Simulation summary

Task: estimate the LDA result for Fe$_2$Co$_3$Pt$_3$ (P4mm) (ε_[100] = -0.5%, uniaxial).
Answer: density of states within about 0.2 eV of the Fermi level 0.889 states/eV per atom, spin polarisation near the Fermi level -26.87 % and largest spin moment on one atom 2.922 μB

Q: What does LDA give for B2 cesium iodide?
A: The calculated smallest direct gap is 3.983 eV.
Experimentally, CsI (Pm-3m) has a band gap of 6.2 eV.

Q: What does GGA-PBEsol give for ErV (P-6m2)?
A: The energy of formation is 0.63 eV per atom.

Q: What does GGA-PBEsol give for a free-standing 2D crystal of TiSTe (under an in-plane biaxial strain of +1%)?
A: The calculated band gap is 0.00 eV.

Q: What does HSE06@PBE give for natrite (soda ash) (biaxially strained by +3% in the (010) plane, cell otherwise fixed)?
A: The calculated band gap is 5.36 eV.

Q: What does GGA-PBE give for In$_5$AlP$_2$Sb$_4$ (P3m1)?
A: The energy of formation is -0.12 eV per atom.

Q: What does GGA-PBEsol give for bismuth trichloride (BiCl$_3$) (Pm$\bar{3}$m) (+2% equibiaxial strain in (001)) (remark: doubtful; without LO-TO splitting)?
A: The top optical phonon is 83 cm⁻¹.

Q: What does GGA-PBEsol give for 2H-zinc(II) selenide?
A: The volume is 22.3 Å³ per atom.
Experimentally, it has a volume of 22.39 Å³/atom (diffraction).

Q: What does GGA-PBE give for hexagonal WC (P-6m2) (at 4 GPa)?
A: The change in volume is -1.010 %.

Task: estimate the SevenNet-0 (machine-learned potential) result for LiRuIn$_2$ (Fm$\bar{3}$m) (+4.5% equibiaxial strain in (110)).
Answer: energy relative to the unstrained cell 19.68 meV/atom and mean in-plane stress, positive in tension 3.691 GPa

Task: estimate the LDA result for GeGa$_2$Te$_4$ (R3m) (+0.8% equibiaxial strain in (0001)).
Answer: energy relative to the unstrained cell 1.151 meV/atom and mean in-plane stress, positive in tension 0.774 GPa

Task: estimate the HSEsol result for SiGe (Cm).
Answer: calculated band gap 0.96 eV
Experiment gives Si0.5Ge0.5 (alloy, amorphous) an optical gap of 1.43 eV (film, hydrogenated a-Si,Ge:H, about 50 at.% Ge, magnetron sputtered, Tauc plot).